Calculated properties

Sc2MoO6 in P42/mnm / AMSET without the carriers' screening of phonons (r2SCAN's bands fitted to HSE06's, with spin-orbit coupling) / μ_n at 900 K from AMSET: 1 cm² V⁻¹ s⁻¹ / peak n-type thermoelectric power factor S²σ at 900 K from AMSET: 2.1 μW/(cm K²) / S (AMSET, n_e = 10¹⁹ cm⁻³, T = 900 K): -563 uV/K / ZT at optimal n-type doping (T = 900 K, assumed κ_L): 0.18 / AMSET-calculated n-type mobility at 900 K along the axis with the second-highest mobility: 0.0 cm² V⁻¹ s⁻¹ / electron POP scattering rate at 900 K (undoped crystal): 699.4 per ps
BaTi2O5 in Cmcm, gap: HSE06, wavelength: 589, thickness: 500 / an independent-particle absorption spectrum (r2SCAN, shifted to HSE06's gap) / calculated absorption onset relative to the band gap: 0.33 eV / RI at 589 nm: 2.31 / birefringence value (Δn) at λ = 589 nm: 0.169
Mn2Co4NiSiB2 in P4/mbm, (100) surface / r²SCAN / specific surface energy: 2.64 J/m²
Rb2CrO3 (rubidium chromium oxide) in C2/c / r²SCAN / formation energy: -2.03 eV/atom
CaGe4O9 in C2 / r2SCAN+rVV10 / formation energy: -2.12 eV/atom
PrScGe (praseodymium scandium germanide) in I4/mmm / r²SCAN (remark: 4f moments left out) / magnetic moment: 0.33 μB per atom [experiment: saturation moment per atom 0.7833 μB (polycrystal, 2 K, magnetization)]
Gd2MgPtO6 (gadolinium magnesium platinum oxide) in P21/c, element: O / harmonic phonons (r2SCAN, with PBEsol's Born charges) / lowest zone-center optical phonon frequency from r2SCAN (imaginary modes shown as negative): 77 cm⁻¹ / r2SCAN maximum zone-center phonon frequency without the nonanalytic correction: 660 cm⁻¹ / lowest cell-doubling phonon frequency (r2SCAN, negative if imaginary): 56 cm⁻¹ / largest imaginary phonon frequency (r2SCAN, given as negative, 0 if none): 0 cm⁻¹ / maximum phonon frequency (r2SCAN): 673 cm⁻¹ / first moment of the normalized r2SCAN phonon density of states: 342 cm⁻¹
Ca-Sn compound Ca5Sn2 in Cccm / Meep, on r2SCAN / wire grid polarizer contrast ratio at 193 nm: 6.2 dB / transmission of the wire grid at 193 nm: 21 %